Simulation summary

We ran mBEEF on Rb2NaCaF6 (Fm-3m, cubic) and found that its atomic volume is 18 Å³ per atom.
We ran HSE06+D3(BJ) on Hf4TiS6Se4 (P3m1, trigonal) and found that its atomic volume is 22 Å³ per atom.
We ran r2SCAN+rVV10 on YSi2 (P6/mmm) (+1.2% uniaxial strain along [1-100]) and found that its atomic volume is 19 Å³ per atom. As measured, unstrained YSi2 (P6/mmm) has a volume of 17.53 Å³/atom (diffraction).
When trigonal silver fulminate (AgNCO) is calculated with PBE0, the atomic volume is 18 Å³ per atom. In the lab, it shows a volume of 16.27 Å³/atom (diffraction).
We ran PET-OMAD-S (machine-learned potential) on PtAl (C2/m, monoclinic) and found that its atomic volume is 15 Å³ per atom.
We ran PBEsol on Ag2SnSeSTe (Cc, monoclinic) and found that its atomic volume is 27 Å³ per atom.
When wurtzite zinc oxide is calculated with rigid-ion Morse (force field), the atomic volume is 12 Å³ per atom. In experiments on it, the volume is 11.90 Å³/atom (293 K, diffraction).
When Y2ScInN4 (Cmmm, orthorhombic) (at p = 4 GPa) is calculated with PET-MAD-S 1.6+D3(BJ) (machine-learned potential), the atomic volume is 13 Å³ per atom.
We ran LDA on CaBiSbF8 (Cm, monoclinic) and found that its atomic volume is 14 Å³ per atom.
When Ca4SeTe3 (Cmmm, orthorhombic) (+1.5% axial strain in the [010] direction) is calculated with r2SCAN, the atomic volume is 31 Å³ per atom.
We ran PET-OMat-S (machine-learned potential) on BaAu2Ga2 (I4/mmm, tetragonal) (+1.5% axial strain in the [001] direction) and found that its atomic volume is 24 Å³ per atom.
We ran r2SCAN on HfTaAl4 (F-43m, cubic) and found that its atomic volume is 16 Å³ per atom.